When rock-salt SnSb is calculated with PET-MAD-S 1.6 (machine-learned potential), the polycrystalline longitudinal elastic wave velocity vl is 3.807 km/s, the polycrystalline shear wave velocity is 2.168 km/s and the Debye temperature from elastic wave velocities is 234.3 K. Measurements on SnSb (rhombohedral, incommensurately modulated superlattice, R-3m) find a Debye temperature of 208 K (calorimetric, specific heat).
We ran DFT (PBE) on WCrO6 [Pm] and found that its conduction-band effective mass is 1.53 m0.
We ran DFT (PBE) on K3CoGe4 [Pmmn] and found that its a is 6.837 Å, its b lattice parameter is 12.65 Å and its lattice parameter c is 5.517 Å.
We ran DFT (PBEsol) on an isolated sheet of Hf2ZrS2Se4 (biaxially strained in plane by +1%) and found that its electron affinity χ is 5.2 eV.
We ran r2SCAN meta-GGA on LiVSiO4 [Cmcm] and found that its net magnetization is 0.0 μB per atom.
We ran GLLB-SC on ordered TlGaSe0.5Te1.5 [Fmm2] (uniaxial strain ε = -0.75% along [100]) and found that its calculated direct gap Eg,dir is 0.891 eV.
We ran DFT-LDA on Y2Ni3AsCl [R3m] and found that its electronic density of states near the Fermi level (within about 0.2 eV) is 0.597 states/eV per atom.
We ran PET-OMAD-S+D3(BJ) (machine-learned potential) on Sc2GaAlN4 [P3m1] and found that its volume is 12 Å3/atom.
We ran PET-MAD-S 1.6 (machine-learned potential) on KHg2 [Imma] (+2.4% uniaxial strain along [100], other dimensions held) and found that its ΔE vs. the undeformed cell is 1.673 meV per atom and its uniaxial stress (tension positive) is 0.693 GPa.
We ran PBE+U on Cs2K2Mn3O6 [C2/m] and found that its net magnetization is 0.0 μB per atom.
We ran DFT (PBEsol) on ScLuAl2O6 [P-3m1] (at a pressure of 5 GPa) and found that its a is 3.261 Å, its lattice parameter c is 11.36 Å, its mass density is 5.870 g cm⁻³ and its average distance from each atom to its closest neighbor is 1.903 Å.
When ordered In0.5Ga1.5NAs [Pm] (uniaxial strain ε = +1% along [010]) is calculated with DFT (PBE), the volume is 19 Å3/atom.
When V5HfCN5 [P3m1] is calculated with DFT (PBEsol), the mass density is 7.893 g cm⁻³, the average distance from each atom to its closest neighbor is 2.059 Å, the a is 2.959 Å, the lattice parameter c is 14.30 Å and the average V-site bond length (6 nearest neighbors) is 2.060 Å.
When MoTiS4 [Cmmm] is calculated with r2SCAN meta-GGA, the calculated band gap is 0.0 eV.
We ran PBE+D3(BJ) on ordered W0.75Mo0.25Se1.5Te0.5 [P3m1] and found that its volume is 21 Å3/atom.
When Fe3Co4Ni5 [Pmm2] (+5.4% shear strain between [001] and [010]) is calculated with SevenNet-l3i5 (machine-learned potential), the ΔE vs. the undeformed cell is 14.10 meV per atom and the shearing stress (τ) is 7.674 GPa.